r2SCAN gives trilead tetraoxide (P4₂/mbc) (T = 300 K) a lattice thermal conductivity of 1.6 W/(m K), an isotopically pure lattice thermal conductivity of 1.6 W/(m K), a lattice thermal conductivity in 100 nm grains of 1.3 W/(m K), a lattice thermal diffusivity of 0.86 mm²/s, an isochoric heat capacity of 1.89 MJ/(m³ K) and a heat capacity weighted anharmonic linewidth percent of frequency of 4.3.

HSE06 + SOC predicts that zirconium(I) chloride (R3̄m) has a undoped Seebeck coefficient (300 K) of -30 μV/K, a undoped Seebeck coefficient (600 K) of -33 μV/K and a undoped Seebeck coefficient (900 K) of -34 μV/K.

r2SCAN gives MgAlO(PO₄) (P2₁/c) a vibrational free energy (50 K) of 96 meV/atom, a vibrational free energy (100 K) of 95 meV/atom, a vibrational free energy (200 K) of 89 meV/atom, a vibrational free energy (298 K) of 78 meV/atom, a vibrational free energy (600 K) of 12 meV/atom and a vibrational free energy (1000 K) of -126 meV/atom.

r²SCAN+U gives MnGaTaO₆ (manganese gallium tantalum oxide) (P4₂nm) (T = 600 K) a frequency below which heat is carried (50%) of 67 cm-1 and a frequency below which heat is carried (90%) of 246 cm-1.

r2SCAN predicts that Sr2TaO3N (Immm) (remark: has imaginary modes) has an electronic permittivity of 5.30, a refractive index of 2.30, a birefringence of 0.508, a reflectance below the gap of 0.156, an electronic polarisability of 14.5 Å³ per formula unit and a highest polar longitudinal frequency of 811 cm-1.

In experiments on LaOF (R-3m), the volume is 15.96 Å³/atom (diffraction). r2SCAN gives rhombohedral lanthanum oxide fluoride a volume of 15.9 Å³/atom.

r2SCAN predicts that Er₂Cu(SO₄)₂(TeO₃)₂ (P1̄) (T = 600 K) has a lattice thermal conductivity of 1.3 W/(m K), an isotopically pure lattice thermal conductivity of 1.3 W/(m K), a lattice thermal conductivity in 100 nm grains of 1.2 W/(m K), a lattice thermal diffusivity of 0.46 mm²/s, an isochoric heat capacity of 2.81 MJ/(m³ K) and a heat capacity weighted anharmonic linewidth percent of frequency of 5.9.

r²SCAN+rVV10 predicts that HgCdTe₂ (mercury cadmium telluride) (I4̄2d) has an isochoric specific heat at 298 K of 0.172 J/(g K).

r2SCAN predicts that TiSb(PO₄)₃ (R3c) has a refractive indices for light polarised (across c) of 1.769 and a refractive indices for light polarised (along c) of 1.735.

PBEsol + SOC gives intermetallic Ta₄NbW (P4/mmm) a plasma energy of 7.1 eV, a root mean square Fermi speed of 0.55 ×10⁶ m/s, a states of both spins at Fermi level of 1.08 per eV per atom, an electron phonon coupling lambda of 0.68, a transport electron phonon coupling of 0.64 and a phonon energy below which half of the transport coupling lies of 15 meV.

r2SCAN predicts that barium hexagallate (P6₃mc) (T = 300 K) has a median free path (heat carriers) of 20 nm, a median speed (heat carriers) of 3.2 km/s and a median lifetime (heat carriers) of 7.2 ps.

HSE06 + SOC predicts that electron transport in Ag₂HfF₆ (silver hafnium fluoride) (P6̄2m) has a Seebeck coefficient at 300 K (doping 1e+18 per cm³) of -417 μV/K, a Seebeck coefficient at 300 K (doping 1e+19 per cm³) of -226 μV/K and a Seebeck coefficient at 300 K (doping 1e+20 per cm³) of -75 μV/K.

HSE06 + SOC predicts that holes in zinc-blende ZnSe (F-43m) has a Seebeck coefficient at 600 K (doping 1e+18 per cm³) of 596 μV/K, a Seebeck coefficient at 600 K (doping 1e+19 per cm³) of 399 μV/K, a Seebeck coefficient at 600 K (doping 1e+20 per cm³) of 213 μV/K and a Seebeck coefficient at 600 K (doping 1e+21 per cm³) of 86 μV/K.

r2SCAN predicts that MgCd₇Te₈ (magnesium cadmium telluride) (F4̄3m) has a Frohlich mass (hole) of 0.59 m_e and a Frohlich mass (electron) of 0.11 m_e.

When MnSi (P213) is measured, the volume is 11.82 Å³/atom (diffraction), the density is 5.85 g/cm³ (cubic, theoretical density) and the bulk modulus is 164 GPa. r2SCAN gives B20 manganese silicide (P2₁3) a zero point swelling of 0.65 % of volume, a volume at 300 K of 11.96 Å³/atom, a density at 300 K of 5.76 g/cm³, a static bulk modulus of 178 GPa, a bulk modulus at 0 K of 173 GPa and a bulk modulus at 300 K of 169 GPa.

r2SCAN predicts that dibarium trisilicate (P2₁) (remark: signs depend on the cell's orientation) has an ions' part of the Pockels coefficient (r22) of -0.15 pm/V, an ions' part of the Pockels coefficient (r63) of 0.13 pm/V, an ions' part of the Pockels coefficient (r43) of 0.09 pm/V, an ions' part of the Pockels coefficient (r41) of 0.10 pm/V, an ions' part of the Pockels coefficient (r12) of 0.05 pm/V and an ions' part of the Pockels coefficient (r61) of -0.02 pm/V.